Computed values

Task: estimate the PBE+D3(BJ) result for AgBaLaTeO6 [F-43m] (remark: doubtful).
Answer: hole conductivity effective mass (directional harmonic mean) 0.752 m_e

Q: What does PBE give for orthorhombic Ag5In3Sb4 [Pmm2]?
A: The electronic density of states near the Fermi level (within about 0.4 eV) is 0.378 states/eV per atom.

Q: What does PBE+D3(BJ) give for monoclinic MoCrO3S3 [Pm] (at p = 4.5 GPa)?
A: The unit-cell parameter a is 4.857 Å, the lattice constant b is 5.824 Å, the c-axis length is 5.211 Å, the D_calc is 3.664 g cm⁻³, the ⟨dNN⟩ is 1.855 Å and the shortest bond length from S to its first coordination sphere is 2.004 Å.

Q: What does PBE+D3 give for Sn2Ge5Si [C2]?
A: The calculated band-gap energy is 0.00 eV.

Task: estimate the SevenNet-l3i5 (machine-learned potential) result for monoclinic Pt3NiGeSi3 [Pm] (at p = 8 GPa).
Answer: atomic volume 14.3 Å³/atom

Task: estimate the Stillinger-Weber (force field) result for rhombohedral ordered Cd0.5Hg0.5Te [R3m] (+1.5% strain applied along the [0001] axis).
Answer: atomic volume 34.1 Å³/atom

Task: estimate the PBE result for cubic Al4AsN3 [P-43m].
Answer: atomic volume 13.3 Å³/atom

Task: estimate the PW91 result for tetragonal PbZrO3 [P4mm].
Answer: calculated band-gap energy 2.24 eV

Task: estimate the PBEsol result for MnZn [Pm-3m].
Answer: magnetic moment per atom 1.38 μB/atom

Task: estimate the PBEsol result for trigonal MgCd7S6Se2 [P3m1].
Answer: hole conductivity effective mass (directional harmonic mean) 0.344 m_e

Q: What does PBEsol give for tetragonal Al3FeCo2Ni2 [I4mm] (+0.8% strain applied along the [100] axis)?
A: The atomic volume is 11.5 Å³/atom.

Task: estimate the LDA result for Pb2SrIrO6 [Fm-3m].
Answer: atomic volume 14.5 Å³/atom

Task: estimate the SevenNet-0+D3(BJ) (machine-learned potential) result for rock-salt GaN [Fm-3m] (-4.5% biaxial strain in the (001) plane) (remark: without LO-TO splitting).
Answer: highest optical phonon frequency at Γ 432 cm^-1
Measurements on unstrained GaN (F-43m) find a highest zone-centre phonon of 552 cm⁻¹.

Q: What does PET-MAD-S 1.6 (machine-learned potential) give for rhombohedral Zr5SiN8 [R-3m]?
A: The Hill shear modulus is 85.03 GPa, the isotropic Young's modulus in the Voigt–Reuss–Hill (VRH) scheme is 224.5 GPa, the c11 is 386.1 GPa, the c12 is 147.6 GPa, the c13 is 124.1 GPa and the c33 is 321.4 GPa.

Task: estimate the optB86b-vdW result for tetragonal TiRu2Ag [P4/mmm] (remark: doubtful: it includes the strain energy of another functional's geometry).
Answer: heat of formation 0.02 eV/atom

Task: estimate the PBEsol result for Ga2AlN3 [P3m1] (+1.5% biaxial strain in the (0001) plane).
Answer: out-of-plane strain ε⊥ for the (0001) orientation -0.766 %

Task: estimate the r2SCAN result for orthorhombic HfZr2TiSi4 [Pmm2] (at p = 3 GPa).
Answer: atomic volume 16.8 Å³/atom

Q: What does PBE give for AlN [F-43m]?
A: The incompressibility is 193 GPa.
Experimentally, AlN (wurtzite, P63mc) has a bulk modulus of 208 GPa.

Q: What does GLLB-SC give for orthorhombic ordered Ge0.5Si0.5O2 [Pmn21]?
A: The electron effective mass m* is 0.43 m_e.

Q: What does LDA (VWN) give for trigonal HfS2 [P-3m1] (fixed HfSe2 cell)?
A: The calculated minimum vertical band gap is 1.791 eV.

Task: estimate the LDA (VWN) result for NiTe2 [P-3m1] (on the lattice of PdTe2).
Answer: electronic density of states near the Fermi level (within about 0.2 eV) 0.544 states/eV per atom and average Fermi velocity 5.253 10⁵ m/s

Task: estimate the PBE result for a nanosheet of HfSeTe (+1.2% in-plane biaxial strain).
Answer: ⟨dNN⟩ 2.764 Å, thickness between the outermost atoms 3.296 Å, shortest bond length from Se to its first coordination sphere 2.690 Å and longest Se bond length in the first coordination shell 2.690 Å

Task: estimate the PBEsol result for hexagonal YSi2.
Answer: electronic density of states near the Fermi level (within about 0.2 eV) 0.579 states/eV per atom and average Fermi velocity 6.998 10⁵ m/s

Task: estimate the r2SCAN result for orthorhombic Ba2SrTi3O9 [Cmmm].
Answer: unit-cell parameter a 5.618 Å, lattice constant b 16.84 Å, c-axis length 3.969 Å, D_calc 5.749 g cm⁻³, ⟨dNN⟩ 2.142 Å and shortest bond length from Sr to its first coordination sphere 2.752 Å

Q: What does PBEsol give for orthorhombic Ga2BP3 [Imm2] ((001) plane strained biaxially by -1.5%) (remark: doubtful)?
A: The average high-frequency dielectric constant is 10.86 and the directionally averaged long-wavelength refractive index is 3.295.

Task: estimate the PBE+U result for rhombohedral InAu3O2 [R-3m] (remark: doubtful).
Answer: electronic density of states near the Fermi level (within about 0.2 eV) 0.043 states/eV per atom

Task: estimate the vdW-DF-C09 result for monoclinic ordered Sn0.875Ge0.125O [Cm] (remark: doubtful: it relaxed to a cell whose proportions differ from the given one's by over 8%).
Answer: electron effective mass m* 0.29 m_e

Q: What does PET-OMAD-S (machine-learned potential) give for TaRu [P4/mmm]?
A: The atomic volume is 15.5 Å³/atom.
Measurements on TaRu (P4/mmm) find a volume of 15.79 Å³/atom (diffraction).

Q: What does MACE-MPA-0 (machine-learned potential) give for RuNiSi2 [P21] (-3% uniaxial strain along [001], other dimensions held)?
A: The lowest Γ-point phonon frequency excluding acoustic modes (imaginary reported as negative) is 124.5 cm^-1.

Q: What does GFN1-xTB (tight binding) give for monoclinic Sn2SiGe3 [Cm]?
A: The atomic volume is 26.3 Å³/atom.

Task: estimate the PBE result for orthorhombic TiMoCo [Amm2].
Answer: calculated band gap on the k-point mesh, which may exceed the true gap (0 if below 0.1 eV) 0.00 eV

Task: estimate the WC result for YHf2Zr [Pmm2].
Answer: atomic volume 23.6 Å³/atom